{"formula": "Pb₂SSe", "sg": "P4/mmm", "case": "uniaxial strain ∥ [001]: +3%, transverse dimensions constant", "xc": "WC", "remark": "without LO-TO splitting", "highest optical phonon frequency at Γ [cm⁻¹]": 97}
{"formula": "Hf3SSe3Te2", "case": "sheet", "xc": "DFT-LDA", "valence band maximum below the vacuum level [eV]": 5.12}
{"formula": "trigonal Te", "sg": "P3121", "xc": "CHGNet 0.3.0 (machine-learned potential)", "remark": "doubtful: it relaxed to a cell whose proportions differ from the given one's by over 8%", "Hill-averaged shear modulus G_H [GPa]": 3.39, "Hill Young's modulus E_H [GPa]": 9.62, "elastic modulus C11 [GPa]": 19.84, "elastic modulus C12 [GPa]": 14.70, "elastic modulus C13 [GPa]": 22.24, "elastic modulus C33 [GPa]": 46.89, "measured": "shear modulus 16.7 GPa (polycrystal, 298 K), Young's modulus 41.2 GPa (A8), C11 32.7 GPa (trigonal, single crystal), C12 9 GPa (single crystal, 293 K, ultrasonic), C13 24.9 GPa (trigonal, single crystal, constant electric field), C33 72.2 GPa (trigonal, adiabatic)"}
{"formula": "CNb₂Pb", "sg": "P6₃/mmc", "xc": "DFT (PBEsol)", "V/N [Å3/atom]": 16.1}
{"formula": "B2 ScAg", "sg": "Pm-3m", "xc": "DFT (PBE)", "bulk elastic modulus [GPa]": 81}
{"formula": "BaPbHf2O6", "sg": "Amm2", "xc": "DFT (PBEsol)", "V/N [Å3/atom]": 14.2}
{"formula": "CsAu", "sg": "Pm-3m", "case": "-1.5% uniaxial strain along [111]", "xc": "DFT (PBE)", "average electron effective mass [m_0]": 0.27}
{"formula": "hafnium silicate", "sg": "F-43m", "case": "+2% (001) biaxial strain, out-of-plane dimension fixed", "xc": "SevenNet-l3i5 (machine-learned potential)", "remark": "without LO-TO splitting", "highest optical phonon frequency at Γ [cm⁻¹]": 989, "measured": "unstrained HfSiO4 (I41/amd): highest zone-centre phonon 1022 cm⁻¹ (powder, Raman spectroscopy)"}
{"formula": "Fe3Co2", "sg": "Fmmm", "xc": "EAM (force field)", "softest optical mode frequency at q = 0 (negative if unstable) [cm⁻¹]": 40.99}
{"formula": "In₃Mg", "sg": "Pm-3m", "xc": "DFT (PBEsol)", "remark": "doubtful", "Fermi velocity averaged over the Fermi surface [10⁵ m/s]": 12.86}
{"formula": "BaCaO₆Ru₂", "sg": "P4/mmm", "case": "at 10 GPa", "xc": "r2SCAN meta-GGA", "a [Å]": 3.894, "unit-cell parameter c [Å]": 7.769, "ρ_calc [g/cc]": 6.703, "⟨d_NN⟩ [Å]": 2.090, "average Ru-site bond length (6 nearest neighbors) [Å]": 1.947}
{"formula": "HfTi3O8", "sg": "Cm", "xc": "DFT (PBE)", "calculated band gap E_g [eV]": 2.02}
{"formula": "pyrite-type CdS₂", "xc": "HSE06@PBE", "calculated min. direct gap [eV]": 2.514}
{"formula": "Mo₂S₈SnTi", "sg": "C2/m", "case": "uniaxial strain ε = +0.75% along [100]", "xc": "MACE-MPA-0 (machine-learned potential)", "V/N [Å3/atom]": 20.7}
{"formula": "NbTe₆Zr₂", "sg": "C2/m", "xc": "DFT (PBEsol)", "average Zr-site bond length (6 nearest neighbors) [Å]": 2.866}
{"formula": "CoGeRu₃Si₃", "sg": "Pm", "xc": "WC", "remark": "doubtful: it includes the strain energy of another functional's geometry", "ΔH_f [eV/atom]": -0.48}
{"formula": "Li₂O₃V", "sg": "Cc", "case": "ferromagnetic (001) sheets with alternating magnetization", "xc": "PBE+U", "total magnetic moment per atom [μ_B/atom]": 0.00}
{"formula": "CuH₄Pb", "sg": "P4/mmm", "xc": "AM05", "ΔH_f [eV/atom]": 0.49}
{"formula": "In₅N₂P₃", "sg": "Cm", "xc": "r2SCAN meta-GGA", "V/N [Å3/atom]": 21.5}
{"formula": "strontium oxide", "sg": "P6₃/mmc", "case": "relaxed from P63/mmc", "xc": "DFT-LDA", "ρ_calc [g/cc]": 4.442, "⟨d_NN⟩ [Å]": 2.427, "a [Å]": 4.203, "unit-cell parameter c [Å]": 5.064, "minimum pair distance r_min around Sr sites [Å]": 2.427, "measured": "SrO (rock salt, Fm-3m): density 5.009 g/cm³ (298 K, X-ray density)"}
{"formula": "C₃Ge₂Si₅", "sg": "R3m", "xc": "GFN1-xTB (tight binding)", "mean density of states in a window of roughly ±0.2 eV centred on E_F [states/eV per atom]": 0.190}
{"formula": "MgO₆Si₂Zn", "sg": "R3", "case": "biaxially strained by +0.5% in the (10-10) plane", "xc": "DFT (PBEsol)", "unit-cell parameter c [Å]": 13.77, "ρ_calc [g/cc]": 4.461, "⟨d_NN⟩ [Å]": 1.821, "shortest O–neighbor distance in the first coordination shell [Å]": 1.766, "longest O–neighbour distance in the first coordination sphere [Å]": 2.014, "strain perpendicular to the (10-10) plane [%]": -0.283}
{"formula": "ZrSi2", "sg": "Cmcm", "case": "+1% biaxial strain in the (001) plane", "xc": "revPBE", "mean density of states in a window of roughly ±0.2 eV centred on E_F [states/eV per atom]": 0.237}
{"formula": "SeSnTeZn", "sg": "P-6m2", "xc": "r2SCAN+rVV10", "V/N [Å3/atom]": 34.4}